First-principles data

Crystal & Symmetry & Case & Method & Calculated band gap E$_{g}$ [eV] & measured \\
\hline
TaNbSe$_{5}$ & P1, triclinic & - & HSE06@PBE & 0.81 & - \\
copper(I) oxide & Pn$\bar{3}$m, cubic & +2% uniaxial strain along [111] & PBE0 & 2.59 & unstrained Cu2O (Pn-3m): band gap = 2.0 eV (0 K) \\
WSeTe & P$\bar{6}$m2, hexagonal & - & HSE06 & 1.09 & - \\
Ta$_{2}$Nb$_{4}$AsP$_{5}$ & Cm, monoclinic & +2% uniaxial strain along [010] & optB88-vdW & 0.00 & - \\
Y$_{2}$Sc$_{3}$InN$_{6}$ & Cm, monoclinic & -3.6% biaxial strain in the (001) plane & PBE & 0.27 & - \\
wurtzite zinc sulphide & P6$_{3}$mc, hexagonal & +0.8% uniaxial strain along [11-20] & HSE06@PBE & 3.43 & unstrained ZnS (2H, P63mc): band gap = 3.91 eV (2 K, gap at Gamma) \\
SnSi$_{2}$O$_{6}$ & C222, orthorhombic & - & PBE & 3.20 & - \\
zinc-blende cadmium sulphide & - & - & GW (G₀W₀@PBE) & 1.93 & band gap = 2.4 eV (sphalerite) \\
Li$_{2}$RhPtGa$_{4}$ & R$\bar{3}$m, rhombohedral & - & r²SCAN & 0.00 & - \\
demicheleite-(Cl) (bismuth sulfochloride) & - & - & PBE & 1.77 & band gap = 1.9 eV (powder) \\
LuMn$_{4}$Al$_{8}$ & I4/mmm, tetragonal & +3.6% shear strain between [110] and [001] & PBEsol & 0.00 & - \\
Ag$_{2}$PbGeSe$_{4}$ & I$\bar{4}$, tetragonal & -1% uniaxial strain along [110] & PBE & 0.51 & - \\
ilmenite-type calcium stannate & - & - & LDA & 2.99 & band gap = 4.4 eV (powder, optical absorption) \\
PtAu & Pm$\bar{3}$m, cubic & - & PBE+rVV10L & 0.00 & Au0.5Pt0.5 (alloy): band gap = 0 eV (metallic, no gap) \\
WMo$_{3}$S$_{8}$ & Imm2, orthorhombic & - & PBEsol & 0.85 & - \\
tin dioxide & C222$_{1}$, orthorhombic & on the lattice of TiO2 & HSEsol & 3.59 & SnO2 (P42/mnm): band gap = 3.6 eV (n-type) \\
scheelite-type silver pertechnetate & I4$_{1}$/a, tetragonal & - & HSE06 & 2.75 & - \\
ZrPd$_{6}$Ge$_{3}$Si$_{3}$ & P$\bar{6}$m2, hexagonal & - & r²SCAN & 0.00 & - \\
Na$_{2}$TaNbO$_{6}$ & R$\bar{3}$, rhombohedral & - & PBE & 2.40 & - \\
HZO & Cmmm, orthorhombic & -2% biaxial strain in the (001) plane & PBE0@PBE & 6.54 & - \\
Nb$_{3}$Ti$_{2}$Si$_{3}$ & P6$_{3}$/mcm, hexagonal & on the lattice of Zr3Ti2Si3 & r²SCAN & 0.00 & - \\
Y3Sc2BN6 & P2/m & - & HSE06 & 1.33 & - \\
rock-salt sodium fluoride & - & - & PBEsol & 6.12 & band gap = 11.6 eV (NaCl structure) \\
rock-salt AgF & Fm-3m & -0.5% biaxial strain in the (110) plane & PBEsol & 0.00 & unstrained AgF (Fm-3m): band gap = 2.8 eV \\
LiSbS$_{2}$ & R$\bar{3}$m, rhombohedral & - & GW (G₀W₀@PBE) & 1.40 & - \\
Cu$_{2}$PbNP & P4/mmm, tetragonal & at 2 GPa & PBE & 0.00 & - \\
Li$_{5}$Cl$_{4}$Br & Immm, orthorhombic & at 10 GPa & PBE0@PBE & 7.99 & - \\
ZnCdSeTe & Pmm2, orthorhombic & -1% uniaxial strain along [010] & PBEsol & 0.57 & - \\
Al$_{2}$SeS & P$\bar{6}$m2, hexagonal & - & GW (G₀W₀@PBE) & 2.13 & - \\
ZnCd$_{2}$Se$_{2}$Te & P3m1, trigonal & - & GW (G₀W₀@PBE) & 1.03 & - \\
lithium disilicate & Ccc2, orthorhombic & - & HSE06@PBE & 7.08 & - \\
zinc-blende cadmium selenide & - & +1% uniaxial strain along [110] & rVV10 & 0.16 & unstrained CdSe (zincblende, F-43m): band gap = 1.7 eV (300 K) \\